Computed values

* NiAs-type PtSn [P63/mmc], -1% uniaxial strain along [0001]: LAK electronic density of states near the Fermi level (within about 0.2 eV) 0.334 states/eV per atom, ⟨vF⟩ 10.93 10⁵ m/s
* ZrNCl, isolated sheet, under an in-plane biaxial strain of +1.2%: HSE06@PBE electron affinity (EA) 4.15 eV
* Al3PAsSb [P3m1], applied [0001]–[11-20] shear of +2.25%: DFT-r2SCAN average nearest-neighbor distance 2.451 Å, shortest Al–neighbor distance in the first coordination shell 2.370 Å, longest Al bond length in the first coordination shell 2.658 Å
* MgS (magnesium sulfide) [P6_3mc], +1.5% (0001) biaxial strain: HSE06@PBE computed Eg (direct) 4.285 eV
* ordered Mg0.25Cd0.5Zn0.25O [P3m1]: SevenNet-l3i5 (machine-learned potential) heat of formation -1.47 eV/atom
* layered hexagonal AlN: GW (G₀W₀@PBE) computed Eg (direct) 4.801 eV; vs measured: AlN (F-43m): smallest direct gap = 5.93 eV (film, spectroscopic ellipsometry)
* InSb [P4/mmm], at 1.5 GPa: DFT-PBEsol volume per atom 27.3 Å³ per atom; vs measured: InSb (F-43m) at ambient pressure: volume = 34.12 Å³/atom (diffraction)
* BaMnSe2 (barium manganese selenide) [R-3m], 6 GPa: DFT-PBE a-axis lattice constant 4.145 Å, length of lattice vector c 20.16 Å, mass per unit volume 5.816 g/cm3, average nearest-neighbor distance 2.836 Å, mean distance d_avg of the 6 nearest atoms from the Mn site 2.734 Å
* CdZnTe2 [R3m]: DFT-PBE volume per atom 32.9 Å³ per atom
* L10 NiFe [P4/mmm], at 10 GPa: DFT-r2SCAN total magnetic moment per atom 1.77 μ_B/atom; vs measured: NiFe (alloy, Fm-3m) at ambient pressure: saturation moment per atom = 1.64 μB (magnetic induction)
* SnZrSe2Te2, isolated sheet: DFT-HSE06 (remark: doubtful: this k-mesh is coarse for a metal) E_vac − EF 5.40 eV
* Ta3SiGe4 [P-43m]: DFT-r2SCAN (remark: without LO-TO splitting) highest Γ-point phonon frequency 301 cm⁻¹
* ZrSiO4 [F-43m]: DFT-PBE mass per unit volume 2.135 g/cm3, average nearest-neighbor distance 1.695 Å; vs measured: ZrSiO4 (zircon, I41/amd): density = 4.7 g/cm³ (298 K)
* YScAl2O6 (yttrium scandium aluminum oxide) [P2_1/c]: SevenNet-l3i5 (machine-learned potential) volume per atom 11.8 Å³ per atom
* YSc2In2N5 (yttrium scandium indium nitride) [R3m]: DFT-PBE (remark: doubtful: it includes the strain energy of another functional's geometry) heat of formation -1.17 eV/atom
* ordered Sn0.5Si0.5O2 [Cmmm]: r2SCAN+D3(BJ) heat of formation -2.29 eV/atom
* ordered Mg0.5Zn0.5O [P3m1], uniaxial [0001] strain of -1%: HSE06@PBE computed Eg (direct) 3.491 eV; vs measured: Mg0.5Zn0.5O (alloy, P63mc): band gap = 4.5 eV (film)
* ordered AlSb0.25P0.75 [P-43m]: DFT-PBEsol computed Eg (direct) 0.467 eV
* intermetallic CoAl [C2/m], -2% (010) biaxial strain: PET-OMat-S (machine-learned potential) volume per atom 11.8 Å³ per atom
* hexagonal-diamond Ge [P6_3/mmc], 4.5 GPa: PET-MAD-S 1.6 (machine-learned potential) (remark: without LO-TO splitting) highest Γ-point phonon frequency 314 cm⁻¹; vs measured: Ge (4-layer polytype, P63/mmc) at ambient pressure: highest zone-centre phonon = 299 cm⁻¹ (powder, Raman)
* ordered K3Ta0.5Nb0.5O8 [C2], -3% (001) biaxial strain: HSE06@PBE computed energy band gap 5.22 eV
* Pb3ZrSn2O9 (lead zirconium tin oxide) [Pmm2]: DFT-r2SCAN volume per atom 14.0 Å³ per atom
* KNaI2 [R-3m]: RPBE heat of formation -1.41 eV/atom
* hexagonal La2O3 [P-3m1]: DFT-PBEsol (remark: without LO-TO splitting) highest Γ-point phonon frequency 439 cm⁻¹; vs measured: highest zone-centre phonon = 408 cm⁻¹ (single crystal, Raman spectroscopy)
* MgZn2O3 (magnesium zinc oxide) [P3m1]: DFT (LDA) (remark: doubtful: it includes the strain energy of another functional's geometry) heat of formation -2.17 eV/atom
* intermetallic Ti3Ru5RhAl3 [P4mm], uniaxial [100] strain of +1.5%: DFT-PBE volume per atom 14.2 Å³ per atom
* IrPd3Si4 (iridium palladium silicide) [Pm]: DFT-PBE volume per atom 14.9 Å³ per atom
* BaCa2As2 [P-3m1]: PET-OMat-S (machine-learned potential) incompressibility 35 GPa
* CdSnAs2 [P-4m2]: DFT-PBEsol (remark: doubtful) Poisson's ratio (Voigt–Reuss–Hill average) 0.331, polycrystalline longitudinal sound velocity 3.832 km/s, transverse elastic wave velocity in the polycrystal 1.927 km/s, Debye temperature from elastic constants 211.8 K; vs measured: CdSnAs2 (I-42d): transverse speed of sound = 2.06 km/s; CdSnAs2 (chalcopyrite, I-42d): Debye temperature = 228 K (ceramic, calorimetric, heat capacity)
* CdSnSb2 [R3m], -1.5% biaxial strain in the (0001) plane: SevenNet-l3i5 (machine-learned potential) volume per atom 35.9 Å³ per atom
* Cs4InNbBr12 (cesium indium niobium bromide) [R-3m], uniaxial [11-20] strain of +1.6%: DFT-PBEsol (remark: doubtful) hole effective mass (harmonic mean over directions) 2.228 mₑ
* SnPbSeTe [R3m]: rVV10 (remark: without LO-TO splitting) highest Γ-point phonon frequency 120 cm⁻¹